compound	symmetry	system	theory	result	measured
V5Ru	#65	-	HSE06	computed VBM–CBM gap 0.00 eV	-
Mg2GeO4 (magnesium orthogermanate)	#74	-	PBEsol	mean atomic volume 10.3 Å3/atom	Mg2GeO4 (Fd-3m): volume = 10.01 Å³/atom (diffraction)
TiW2CN2	#156	-	AM05	electronic DOS in a window of about ±0.2 eV centered on the Fermi energy 0.371 states/eV per atom	-
PdNi2Al	P4/mmm	at 7.5 GPa	HSE06	electronic DOS in a window of about ±0.2 eV centered on the Fermi energy 0.228 states/eV per atom; spin polarization near the Fermi level -0.65 %; highest spin magnetic moment among all atomic sites 0.747 Bohr magnetons	-
CaPdAl6	#123	(001)-plane biaxial strain: -2.4%, cell clamped out of plane	SG4	electronic DOS in a window of about ±0.2 eV centered on the Fermi energy 0.290 states/eV per atom; energy relative to the unstrained structure 12.49 meV per atom; mean biaxial stress (tension positive) -4.562 GPa	-
ZnV2O6 (zinc metavanadate)	#5	under biaxial strain of +1.5% in the (100) plane	PBEsol	softest optical mode frequency at q = 0 (negative if unstable) 60.92 cm^-1; ε_∞ (isotropic average) 4.491; mean long-wavelength refractive index 2.119	-
ordered Ge0.75Si0.25C	#6	-	SOGGA	electronic DOS in a window of about ±0.2 eV centered on the Fermi energy 0.195 states/eV per atom	-
BaTe (barium monotelluride)	#221	1.5 GPa	PBEsol+D3(BJ)	computed VBM–CBM gap 0.51 eV	-
anticotunnite dilithium sulfide	-	under biaxial strain of -0.5% in the (100) plane	PBEsol	softest optical mode frequency at q = 0 (negative if unstable) 93.66 cm^-1; ε_∞ (isotropic average) 4.580; mean long-wavelength refractive index 2.140	-
Ni4AuAl3	#123	-	r2SCAN	mean atomic volume 12.3 Å3/atom	-
BaY2O4	Fd-3m	+1.5% biaxial strain in the (110) plane	r2SCAN	softest optical mode frequency at q = 0 (negative if unstable) 106.1 cm^-1; isotropic average of the lattice thermal conductivity tensor at room temperature 7.838 W/(m·K); Tr(κ_L)/3 at room temperature with zero isotopic mass variance 7.853 W/(m·K)	unstrained BaY2O4 (Pnma): thermal conductivity = 3.9 W/(m K) (polycrystal, 88% dense, 298 K, laser flash with Neumann-Kopp heat capacity)
RbLi2As	R3m	-	LC-ωPBE	computed minimum direct energy gap 4.839 eV	-